Calculated properties

Within PET-MAD-S 1.6 (machine-learned potential), Cu2S3SeSnZn (P1, triclinic) (under uniaxial strain of +3.6% in the [010] direction) is found to have an atomic volume of 21 Å3/atom.
Within DFT (LDA), B12PbSn (P4/mmm, tetragonal) (remark: doubtful) is found to have a reciprocal of the direction-averaged inverse hole effective mass of 0.396 mₑ.
Hg2S7SeZn6 (P3m1, trigonal) ((11-20) in-plane biaxial strain of +2%) was studied in DFT-PBE, where its CBM effective mass equals 0.10 mₑ.
Cu2GaAlO4 (P-3m1) (on the lattice of Cu2InAlO4) was studied in DFT-PBE, where its nearest-neighbor distance averaged over all atoms equals 1.957 angstrom and its mean Ga-site bond distance (CN = 6) equals 2.072 angstrom.
Within DFT-PBEsol, Be3CdO4 (Pm) is found to have a min. Cd–1NN distance of 2.153 angstrom and a distance from cadmium to the furthest atom in its first coordination sphere of 2.198 angstrom.
A free-standing 2D crystal of Bi2GeTe4 (uniaxial ε = -1% along the shortest lattice translation) was studied in DFT-PBE, where its reciprocal of the direction-averaged inverse hole effective mass equals 0.490 mₑ, its total energy per atom referenced to zero strain equals 0.574 meV atom⁻¹ and its uniaxial stress as force per unit width (positive for tension) equals -0.742 N/m.
CuAu-type As2GaIn ((001) in-plane biaxial strain of +1%) was studied in DFT-PBEsol, where its strain perpendicular to the (001) plane equals -1.025 %.
Ge3O8Si (P2, monoclinic) (under uniaxial strain of +4.5% in the [100] direction) was studied in DFT-PBE, where its lowest Γ-point phonon frequency excluding acoustic modes (imaginary reported as negative) equals 180.7 cm⁻¹, its average high-frequency dielectric constant equals 4.481 and its directionally averaged long-wavelength refractive index equals 2.117.
Rb4PdPtC4 (C2/m) (+3% shear strain between [010] and [100]) was studied in DFT-PBEsol, where its computed smallest valence-to-conduction band gap at the same k-point equals 1.269 eV.
Within DFT-r2SCAN, HLaO2 (P21/m, monoclinic) (-4.5% biaxial strain parallel to (001), zero out-of-plane strain) is found to have a reciprocal of the direction-averaged inverse hole effective mass of 3.167 mₑ, a total energy per atom referenced to zero strain of 40.30 meV atom⁻¹ and a direction-averaged in-plane stress σ_ip (positive for tension) of -11.34 GPa.
In experiments on HfO3Pb (perovskite, Pbam), the band gap is 3.4 eV (optical measurement). cubic HfO3Pb (Pm-3m, cubic) was studied in HSE03, where its computed bandgap equals 3.3 eV.
Within DFT-PBE, F6K2NaSc (P4/mmm, tetragonal) ((110) in-plane biaxial strain of +1.6%) (remark: doubtful) is found to have a CBM effective mass of 4.71 mₑ.
Within SCAN, SbSe4V (P-6m2, hexagonal) (antiferromagnetic order between adjacent (0001) planes) (remark: doubtful: it includes the strain energy of another functional's geometry) is found to have a total energy referenced to the ferromagnetically initialised calculation of 15.87 meV per V atom.
Al2GaInO6 (P-3m1, trigonal) was studied in SevenNet-l3i5 (machine-learned potential), where its atomic volume equals 11 Å3/atom.
Within DFT-PBE, BaBeS4 (P21/c, monoclinic) is found to have an atomic volume of 22 Å3/atom.
In the lab, unstrained HfO2 (phase not stated) shows a smallest direct gap of 5.9 eV. HfO2 (Pbca, orthorhombic) ((001) in-plane biaxial strain of +2.4%) was studied in HSE06@PBE, where its computed smallest valence-to-conduction band gap at the same k-point equals 5.794 eV.
NbTaTi2W4 (P2/m, monoclinic) was studied in rev-vdW-DF2, where its electronic DOS in a window of about ±0.2 eV centered on the Fermi energy equals 1.162 states/eV per atom.
Experiment gives CTi (Fm-3m) a volume of 10.13 Å³/atom (diffraction). rocksalt CTi (Fm-3m, cubic) was studied in DFT (LDA), where its atomic volume equals 10 Å3/atom.
CNTa2W2 (P2/m, monoclinic) (under uniaxial strain of +0.75% in the [100] direction) was studied in DFT-r2SCAN, where its electronic DOS in a window of about ±0.2 eV centered on the Fermi energy equals 0.430 states/eV per atom, its total energy per atom referenced to zero strain equals 0.456 meV atom⁻¹ and its stress along the uniaxial loading direction (positive for tension) equals 1.846 GPa.
NiSi4Zr3 (Pm, monoclinic) was studied in AM05, where its electronic DOS in a window of about ±0.2 eV centered on the Fermi energy equals 0.521 states/eV per atom.
In the lab, MgO (rocksalt, Fm-3m) shows a band gap of 7.5 eV (approximate value). MgO (F-43m, cubic) was studied in HSE06@PBE, where its computed smallest valence-to-conduction band gap at the same k-point equals 5.212 eV.
In experiments on GeTe (R3m), the Poisson's ratio is 0.27 (resonant ultrasound spectroscopy at room temperature), the longitudinal speed of sound is 3437 m/s, the transverse speed of sound is 1.74 km/s (polycrystal, 300 K, resonant ultrasound) and the Debye temperature is 166 K (calorimetric, from liquid-helium-range heat capacity). α-GeTe (R3m, rhombohedral) was studied in DFT-PBEsol, where its c33 equals 57.67 GPa, its c44 equals 42.33 GPa, its Poisson's ratio (Voigt–Reuss–Hill average) equals 0.196, its polycrystalline longitudinal sound velocity equals 3.753 km/s, its transverse elastic wave velocity in the polycrystal equals 2.308 km/s and its elastic-constant Debye temperature T_D equals 255.7 K.
O6SnSr2Ti (P4/mmm, tetragonal) (P4/mmm before relaxation) was studied in DFT-r2SCAN, where its lattice parameter a equals 3.999 angstrom, its c-axis length equals 7.966 angstrom, its density ρ equals 5.708 g/cm³, its nearest-neighbor distance averaged over all atoms equals 2.131 angstrom and its minimum distance from Sn to any other atom equals 1.999 angstrom.
Within DFT-PBEsol, cristobalite-type BAsO4 (I-4) (+1.5% biaxial strain in the (110) plane, other dimensions held) is found to have a computed smallest valence-to-conduction band gap at the same k-point of 4.769 eV.
In3Ni2 (P-3m1, trigonal) (16 GPa) was studied in DFT-r2SCAN, where its computed bandgap equals 0.0 eV.
GaInSb2 (P3m1, trigonal) was studied in DFT-PBEsol, where its E_f equals -0.1 eV/atom.
Ge2Si7Sn (R3m, rhombohedral) ((0001) in-plane biaxial strain of +2.25%) was studied in PET-MAD-S 1.6 (machine-learned potential), where its atomic volume equals 23 Å3/atom.
Within DFT-r2SCAN, Ag3AuMg4 (Im-3m, cubic) (-2.25% biaxial strain parallel to (001), zero out-of-plane strain) is found to have a computed bandgap of 0.0 eV.
KNaSe (P4/nmm) (on the lattice of NaAgSe) was studied in PET-MAD-S 1.6+D3(BJ) (machine-learned potential), where its c11 equals 79.87 GPa, its c12 equals 65.49 GPa, its c13 equals 64.29 GPa, its c33 equals 73.99 GPa and its c44 equals -6.00 GPa.
Within DFT-r2SCAN, LaNbO6Pb2 (Pmm2, orthorhombic) is found to have an E_f of -2.4 eV/atom.
AlBa2O6Ta (P4/mmm, tetragonal) (12 GPa) was studied in DFT-PBE, where its computed smallest valence-to-conduction band gap at the same k-point equals 1.250 eV.
Mg3S5SeSn3 (P3m1, trigonal) was studied in PET-OMAD-S (machine-learned potential), where its atomic volume equals 21 Å3/atom.